crystal	space group	system	method	remark	formation energy [eV per atom]	experimental value
Cu1 Hg1 O6 Se2	P21/c, #14	-	DFT (PBE)	it relaxed far from the starting structure	-0.65	-
iron monoxide (FeO)	Fm-3m, #225	-	DFT (PBEsol)	-	-0.89	formation enthalpy -272 kJ/mol (powder, tabulated thermochemical value)
Br1 Fe1 O5 Te2	P21/c, #14	-	r2SCAN+rVV10, corrected for spin-orbit coupling	-	-1.18	-
monoclinic strontium monoaluminate	-	-	r2SCAN0	-	-3.38	formation enthalpy -2325 kJ/mol, or -3.442 eV/atom (298 K, Barin's thermochemical tables)
perovskite potassium metatantalate	-	-	DFT (r2SCAN)	-	-2.94	formation enthalpy -1408 kJ/mol (perovskite, powder, calorimetry)
rock-salt TmTe	Fm-3m	4f electrons in the valence	DFT (PBE)	-	-1.54	-
zinc manganese oxide (ZnMn2O4)	I41/amd, #141	-	r2SCAN0	-	-2.01	formation enthalpy -1.9796 eV/atom (hetaerolite, 298.15 K)
alpha-GeTe	R3m	-	OFR2	-	-0.05	formation enthalpy -7.8 kcal/mol (298 K)
AlI3	P21/c	-	DFT (r2SCAN)	-	-0.77	formation enthalpy -75.2 kcal/mol (298 K)
NbCo3	P63mc	-	revPBE+D3	-	-0.12	NbCo3 (phase not stated): formation enthalpy -14.1 kcal/mol (298 K)
Na1 P2 S6 Sm1	P21/c, #14	-	SCAN	-	-1.10	-
B3 Ba6 S12 Sb1	P21/c, #14	-	DFT (PBE)	-	-1.42	-